Simulation summary

| Crystal | Symmetry | System | observed | Theory | Result |
|---|---|---|---|---|---|
| CuZnO2 | P3m1 | - | - | PBEsol | lowest optical phonon at the zone centre (negative if imaginary) 76.40 cm⁻¹ |
| NaMgF3 | Pnma | +2.25% biaxial strain in the (001) plane | unstrained NaMgF3 (Pnma): refractive index = 1.364 (at 589 nm, 298 K, mean refractive index in sodium light) | PBEsol | lowest optical phonon at the zone centre (negative if imaginary) 87.43 cm⁻¹; mean electronic relative permittivity 1.981; long-wavelength refractive index (mean over directions) 1.408 |
| Co3NiCu2 | No. 8 | - | - | MACE-MPA-0 (machine-learned potential) | lowest optical phonon at the zone centre (negative if imaginary) 105.3 cm⁻¹ |
| alpha-quartz SiO2 | No. 154 | at 3 GPa | SiO2 (quartz (amethyst), P3121) at ambient pressure: size of the birefringence = 0.009 (single crystal); SiO2 (quartz, P3121) at ambient pressure: refractive index = 1.54 (at 633 nm); SiO2 (α-quartz, P3121) at ambient pressure: electronic permittivity = 2.4 | PBE | lowest optical phonon at the zone centre (negative if imaginary) 130.4 cm⁻¹; mean electronic relative permittivity 2.533; long-wavelength refractive index (mean over directions) 1.591; birefringence (extraordinary less ordinary index) 0.011 |
| Sb4S3SeTe2 | - | sheet, +4% uniaxial strain along a shortest lattice vector, other dimensions held | - | PBEsol | lowest optical phonon at the zone centre (negative if imaginary) -41.51 cm⁻¹ |
| ordered Si0.5Ge0.5 | No. 51 | - | - | AM05 | lowest optical phonon at the zone centre (negative if imaginary) 95.69 cm⁻¹ |
| RuAl2 | No. 139 | at 12 GPa | - | PBE | lowest optical phonon at the zone centre (negative if imaginary) 279.5 cm⁻¹ |
| K2PbSnI6 | No. 123 | - | - | PBE | lowest optical phonon at the zone centre (negative if imaginary) -48.11 cm⁻¹ |
| ordered Sn0.25Si0.75 | No. 156 | at 1 GPa | - | PET-OMat-S (machine-learned potential) | lowest optical phonon at the zone centre (negative if imaginary) 69.62 cm⁻¹ |
| KZnLaH6 | P3m1 | +4.5% shear strain between [0001] and [1-100] | - | r2SCAN+D3(BJ)-ATM | lowest optical phonon at the zone centre (negative if imaginary) 108.9 cm⁻¹; mean electronic relative permittivity 5.957 |
| L12 NbZn3 | - | - | - | PBE | lowest optical phonon at the zone centre (negative if imaginary) 143.5 cm⁻¹ |
| Co3Sn2Te2 | No. 166 | - | - | SevenNet-0 (machine-learned potential) | lowest optical phonon at the zone centre (negative if imaginary) 49.91 cm⁻¹ |
| Zn3SSeTe | P3m1 | - | - | MACE-MPA-0 (machine-learned potential) | lowest optical phonon at the zone centre (negative if imaginary) 39.82 cm⁻¹ |
| CuAu-type NaBi | - | at 0.5 GPa | - | PBE | lowest optical phonon at the zone centre (negative if imaginary) 114.6 cm⁻¹ |
| hawleyite (CdS) | - | +1.5% biaxial strain in the (110) plane, other dimensions held | - | PBEsol | lowest optical phonon at the zone centre (negative if imaginary) 220.4 cm⁻¹ |
| Cu2InAlO4 | No. 10 | - | - | SevenNet-l3i5+D3(BJ) (machine-learned potential) | lowest optical phonon at the zone centre (negative if imaginary) 21.21 cm⁻¹ |
| In4P2AsSb | No. 115 | at 8 GPa | - | PBEsol | lowest optical phonon at the zone centre (negative if imaginary) 14.17 cm⁻¹ |
| TiSiO4 | No. 65 | +2% biaxial strain in the (001) plane, other dimensions held | - | MACE-MPA-0+D3(BJ) (machine-learned potential) | lowest optical phonon at the zone centre (negative if imaginary) 163.5 cm⁻¹ |
| PtTe2 | - | 2D sheet, +4% biaxial strain in its plane | - | optB88-vdW | lowest optical phonon at the zone centre (negative if imaginary) 116.4 cm⁻¹ |
| zinc-blende AlP | No. 216 | +2.25% biaxial strain in the (001) plane | unstrained AlP (F-43m): electronic permittivity = 7.54; unstrained AlP (zincblende, F-43m): refractive index = 3 (300 K) | RPBE | lowest optical phonon at the zone centre (negative if imaginary) 405.5 cm⁻¹; mean electronic relative permittivity 8.088; long-wavelength refractive index (mean over directions) 2.844; birefringence (extraordinary less ordinary index) -0.042 |
| In4PN3 | No. 215 | - | - | GFN1-xTB (tight binding) | lowest optical phonon at the zone centre (negative if imaginary) 65.80 cm⁻¹ |
| SrCdPF | P4/nmm | - | - | PBE | lowest optical phonon at the zone centre (negative if imaginary) 52.22 cm⁻¹ |
| RuNi2Pb | No. 225 | - | - | PET-OMat-S (machine-learned potential) | lowest optical phonon at the zone centre (negative if imaginary) 116.6 cm⁻¹ |
| Ca3Ag3PAs2 | No. 174 | - | - | PBEsol | lowest optical phonon at the zone centre (negative if imaginary) 80.53 cm⁻¹ |
| LuYTi2O6 | No. 123 | - | - | PBE | lowest optical phonon at the zone centre (negative if imaginary) -126.8 cm⁻¹ |
| cassiterite (SnO2) | - | - | - | LDA | lowest optical phonon at the zone centre (negative if imaginary) 52.46 cm⁻¹ |
| Pb2TiSnO6 | No. 160 | - | - | MACE-MPA-0 (machine-learned potential) | lowest optical phonon at the zone centre (negative if imaginary) -99.14 cm⁻¹ |
| ordered In0.5Al0.5Sb | No. 160 | -0.75% biaxial strain in the (0001) plane | - | PBEsol | lowest optical phonon at the zone centre (negative if imaginary) 37.87 cm⁻¹ |
| Ag2AuBr3 | No. 164 | - | - | PET-OMat-S (machine-learned potential) | lowest optical phonon at the zone centre (negative if imaginary) -55.62 cm⁻¹ |
| GeScSbSe4 | No. 119 | - | - | PET-OMAD-S (machine-learned potential) | lowest optical phonon at the zone centre (negative if imaginary) -98.78 cm⁻¹ |
| YSc2InN4 | No. 99 | -2.25% biaxial strain in the (001) plane | - | r²SCAN | lowest optical phonon at the zone centre (negative if imaginary) 111.5 cm⁻¹ |
| BiScO3 | P4mm | at 5 GPa | - | PBEsol | lowest optical phonon at the zone centre (negative if imaginary) -104.4 cm⁻¹; mean electronic relative permittivity 6.331; long-wavelength refractive index (mean over directions) 2.516; birefringence (extraordinary less ordinary index) -0.261 |